Simulation summary

Crystal; Space group; Case; expt.; Functional; Remark; Result
Sn₄CuAg₃; P3̄m1; -; -; DFT-PBE; -; density of states within about 0.2 eV of the Fermi energy 0.383 states/eV per atom
W₂NbS₅Se; -; two-dimensional crystal, uniaxially strained by -1.5% along a shortest lattice vector; -; DFT-PBE; -; "density of states within about 0.2 eV of the Fermi energy 0.387 states/eV per atom; elastic strain energy 2.957 meV/atom; uniaxial membrane stress (negative in compression) -1.907 N/m"
Al₅N₃P₂; R3̄m; -; -; DFT-PBE; -; density of states within about 0.2 eV of the Fermi energy 0.195 states/eV per atom
Sn₂VS₆; P3̄m1; under 1 GPa; -; rev-vdW-DF2; doubtful: the average over energy may be far from the value at the Fermi level itself, and can even change the other way; density of states within about 0.2 eV of the Fermi energy 0.321 states/eV per atom
Nb₂TaP₃; Amm2; -; -; r2SCAN+rVV10; -; density of states within about 0.2 eV of the Fermi energy 0.165 states/eV per atom
NaFeNb2O6; P4/mmm; at 10 GPa; -; DFT-PBE; -; "density of states within about 0.2 eV of the Fermi energy 0.568 states/eV per atom; spin polarisation of the electronic states near the Fermi level -74.04 %; largest atomic spin magnetic moment 3.237 μ_B"
PbGeH₈; Amm2; with the lattice vectors of PbSnH₈; -; rev-vdW-DF2; -; density of states within about 0.2 eV of the Fermi energy 0.196 states/eV per atom
Al₂Cu₃Ni₃; R3̄m; -; -; DFT-PBE; -; density of states within about 0.2 eV of the Fermi energy 0.497 states/eV per atom
ThGeSe; I4/mmm; uniaxial [100] strain of +2.4%, laterally clamped; -; WC; doubtful; density of states within about 0.2 eV of the Fermi energy 0.185 states/eV per atom
NiMnFe; P3m1; -; -; DFT-PBEsol; -; "density of states within about 0.2 eV of the Fermi energy 1.285 states/eV per atom; average vF 2.797 10⁵ m/s; direction-averaged ωp 5.877 eV; unscreened plasma energy in the basal plane 6.714 eV; unscreened plasma frequency along c 3.667 eV; orientation-averaged ρλ product 5.627 10⁻¹⁶ Ω m²"
VNb₂N₃; Immm; under 4.5 GPa; -; DFT-PBE; -; "density of states within about 0.2 eV of the Fermi energy 0.568 states/eV per atom; spin polarisation of the electronic states near the Fermi level 20.45 %; largest atomic spin magnetic moment 0.836 μ_B"
PdCo; P3m1; -; PdCo (phase not stated): ordered moment 1.97 μB (for Co, neutron diffraction); DFT-PBEsol; -; "density of states within about 0.2 eV of the Fermi energy 0.933 states/eV per atom; spin polarisation of the electronic states near the Fermi level -66.95 %; largest atomic spin magnetic moment 1.938 μ_B"
B₄N₃As; Pmm2; -; -; PBE+D3(BJ); -; density of states within about 0.2 eV of the Fermi energy 0.056 states/eV per atom
Pb₃La; Pm3̄m; with the lattice vectors of LaIn₃; -; DFT (LDA); -; density of states within about 0.2 eV of the Fermi energy 0.607 states/eV per atom
PdSi; P2₁3; -; -; DFT-PBE; -; density of states within about 0.2 eV of the Fermi energy 0.331 states/eV per atom
NbVS₄; P2/m; -; -; DFT-PBE; -; "density of states within about 0.2 eV of the Fermi energy 0.596 states/eV per atom; spin polarisation of the electronic states near the Fermi level 19.77 %; largest atomic spin magnetic moment 0.994 μ_B"
PtNi; R3̄m; with the lattice vectors of NiCu; unstrained Ni0.5Pt0.5 (alloy, Fm-3m): ordered moment 0.28 μB (for Ni, magnetic diffuse neutron scattering); WC; -; "density of states within about 0.2 eV of the Fermi energy 1.347 states/eV per atom; average vF 3.760 10⁵ m/s; spin polarisation of the electronic states near the Fermi level -44.24 %; largest atomic spin magnetic moment 0.565 μ_B"
GeSnC; P3m1; -; -; DFT-PBEsol; -; density of states within about 0.2 eV of the Fermi energy 0.378 states/eV per atom
AlCu; P3m1; -; -; optB86b-vdW; -; density of states within about 0.2 eV of the Fermi energy 0.295 states/eV per atom
Ni₃Pd₄; R3̄m; +3% (0001) biaxial strain, out-of-plane dimension fixed; -; DFT-PBEsol; -; "density of states within about 0.2 eV of the Fermi energy 1.661 states/eV per atom; spin polarisation of the electronic states near the Fermi level -71.75 %; largest atomic spin magnetic moment 0.945 μ_B; elastic strain energy 31.74 meV/atom; mean biaxial stress (tension positive) 11.88 GPa"
Au₂LiSb₂; I4/mmm; -; -; r2SCAN+SOC; -; density of states within about 0.2 eV of the Fermi energy 0.250 states/eV per atom
CoAl3; Pm-3m; +2.4% uniaxial strain along [111], other dimensions held; -; SCAN; -; "density of states within about 0.2 eV of the Fermi energy 0.352 states/eV per atom; average vF 5.811 10⁵ m/s"
Ba2Si3Ge; Imm2; -1.5% uniaxial strain along [010]; -; DFT-PBEsol; -; "density of states within about 0.2 eV of the Fermi energy 0.315 states/eV per atom; elastic strain energy 1.058 meV/atom; uniaxial stress σ (positive in tension) -0.825 GPa"
AuCoFeCu; Pmm2; biaxially strained by +1.6% in the (001) plane; -; DFT-PBE; -; "density of states within about 0.2 eV of the Fermi energy 0.601 states/eV per atom; average vF 4.130 10⁵ m/s; spin polarisation of the electronic states near the Fermi level -44.47 %; largest atomic spin magnetic moment 2.886 μ_B; elastic strain energy 1.065 meV/atom; mean biaxial stress (tension positive) 1.275 GPa"